Calculated properties

[GFN1-xTB (tight binding)] 8H-silicon carbide, -3% [1-100] uniaxial strain: energy relative to the unstrained cell = 11.45 meV/atom, uniaxial stress, positive in tension = -10.82 GPa
[r2SCAN] BaAl2C2 (P-3m1): density = 4.679 g/cm³, mean distance to the nearest neighbour = 2.283 Å, lattice constant a = 3.553 Å, lattice constant c = 6.988 Å, mean distance from the Ba site to its 18 nearest neighbours = 3.305 Å
[r2SCAN] ZnC4H4S4 (C2): energy of formation = -0.1 eV/atom
[PET-MAD-S 1.6+D3(BJ) (machine-learned potential)] BaSr2CaTe4 (P2/m): bulk modulus = 37 GPa
[OFR2] Sc2Te2Se (Cc): hole mass (harmonic mean over directions) = 0.233 m_e, energy of mixing from Sc2Se3 and Sc2Te3 in the R-3c structure = 26.07 meV/atom
[HSE06] ScInS2 (P6_3/mmc): calculated smallest direct gap = 2.229 eV
[HSE06+D3] 1T-hafnium diselenide (P-3m1), -0.8% [1-100] uniaxial strain: calculated smallest direct gap = 2.151 eV, energy relative to the unstrained cell = 0.655 meV/atom, uniaxial stress, positive in tension = -0.942 GPa; vs experiment: unstrained HfSe2 (1T, P-3m1): smallest direct gap 2.02 eV (reflectivity)
[GFN1-xTB (tight binding)] Ga6AlN7 (I-4m2): bulk modulus = 98 GPa
[HSE06] Fe7Ga (I4/mmm), biaxial ε∥ = +1.5%, (110) plane: volume = 13 Å³/atom
[HSE06] CaLaIr (I4mm) (remark: doubtful: it includes the strain energy of another functional's geometry): energy of formation = -0.4 eV/atom
[LDA] RhCu2Ga (P4/mmm), +2% uniaxial strain along [110]: density of states within about 0.2 eV of the Fermi level = 0.232 states/eV per atom, mean Fermi velocity = 6.574 10⁵ m/s, energy relative to the unstrained cell = 3.768 meV/atom, uniaxial stress, positive in tension = 4.740 GPa
[PET-OMat-S (machine-learned potential)] TiCo4Ag3 (I4/mmm): shear modulus (Hill average) = 51.17 GPa, Young's modulus (Hill average) = 135.2 GPa, elastic constant C11 = 178.1 GPa, elastic constant C12 = 116.6 GPa, elastic constant C13 = 103.5 GPa, elastic constant C33 = 142.7 GPa
[HSE06] BaRh3B2 (P6/mmm), (0001) in-plane biaxial strain of +2%, no out-of-plane cell relaxation: density of states within about 0.2 eV of the Fermi level = 0.231 states/eV per atom, energy relative to the unstrained cell = 15.37 meV/atom, mean in-plane stress, positive in tension = 8.514 GPa
[SCAN] RuCoNiAl3 (P3m1): energy of formation = -0.8 eV/atom
[PBEsol] FrCs3I4 (Cmmm): volume = 57 Å³/atom
[HSE06] BaSrSnGe (Amm2): density of states within about 0.2 eV of the Fermi level = 0.256 states/eV per atom, mean Fermi velocity = 4.527 10⁵ m/s, shear modulus (Hill average) = 22.96 GPa, Young's modulus (Hill average) = 56.17 GPa, Poisson's ratio (Hill average) = 0.223, longitudinal speed of sound in a polycrystal = 3.577 km/s
[MS2] SrRuZn (P-6m2): calculated band gap = 0.0 eV
[PET-OMat-S+D3(BJ) (machine-learned potential)] NaBeP (P6_3/mmc): mean lattice thermal conductivity at 300 K = 16.92 W/(m K), lattice thermal conductivity across the c axis at 300 K = 22.14 W/(m K), lattice thermal conductivity along the c axis at 300 K = 6.487 W/(m K), mean lattice thermal conductivity at 300 K with a single isotope of each element = 16.92 W/(m K)
[r2SCAN] hawleyite (cadmium sulphide), +2% [110] uniaxial strain: energy relative to the unstrained cell = 1.405 meV/atom, uniaxial stress, positive in tension = 0.946 GPa
[PET-OMAD-S (machine-learned potential)] MgZnO2 (R3m), (0001) in-plane biaxial strain of -1.5%, no out-of-plane cell relaxation: energy relative to the unstrained cell = 5.310 meV/atom, mean in-plane stress, positive in tension = -4.895 GPa
[r2SCAN] FeCoNi2 (P4/mmm), biaxial ε∥ = +2%, (001) plane: lowest optical phonon at the zone centre (negative if imaginary) = 196.8 cm⁻¹
[r2SCAN] CaPdH6 (R-3m) (remark: without LO-TO splitting): top optical phonon = 2047 cm-1
[PBEsol] Zr2TiCo6Sn3 (Immm): lowest optical phonon at the zone centre (negative if imaginary) = 97.64 cm⁻¹
[r²SCAN+rVV10] BaMgH2O2At2 (Cm): hole mass (harmonic mean over directions) = 0.928 m_e